Computed values

[HSE06 hybrid DFT] CaF2I2Sn, two-dimensional crystal (remark: doubtful): E_vac − E_CBM = 3.16 eV
[Tersoff (force field)] ordered Ge0.125Si0.875 in P-43m, +2% uniaxial strain along [111] (remark: without LO-TO splitting): ω_max(Γ) = 523 cm^-1
[PW91+SOC] GeI2LaY, two-dimensional crystal, +1.5% biaxial strain in its plane: electron effective mass = 0.29 mₑ
[GGA-PBEsol] In5NAs4 in R3m: electronic density of states near the Fermi level (within about 0.2 eV) = 0.095 states/eV per atom
[HSE06 hybrid DFT] Cd2O6SnTi in R3: calculated Eg^dir = 3.943 eV
[GGA-PBEsol] Hf2ZrTiN4 in Cmmm, at 8 GPa: mean atomic volume = 10.7 Å^3/atom
[PBE0@PBE] MgZnSe2 in R3m, at 4.5 GPa: calculated bandgap = 3.66 eV
[GGA-PBE] AlAs2B in P3m1, on the lattice of GaBAs2: calculated Eg^dir = 0.189 eV
[PET-OMAD-S (machine-learned potential)] BeCd3S3Se in R3m: elastic stiffness constant C44 = 19.51 GPa, Hill-averaged Poisson ratio = 0.342, polycrystalline longitudinal sound velocity = 4.409 km s⁻¹, isotropic aggregate VS = 2.162 km s⁻¹, elastic-constant Debye temperature TD = 256.6 K
[SevenNet-0 (machine-learned potential)] ordered InGa0.5Al0.5Se3 in P-6m2: min. optical phonon freq. at Γ (imag. as negative) = -76.99 cm^-1
[DFT-LDA] cubic HfO2: mean atomic volume = 10.3 Å^3/atom; vs expt.: volume 11.15 Å³/atom (diffraction)
[r2SCAN meta-GGA] ordered Cd0.5Zn0.5S0.5Se0.5 in R3m, +1% biaxial strain in the (0001) plane (remark: without LO-TO splitting): ω_max(Γ) = 275 cm^-1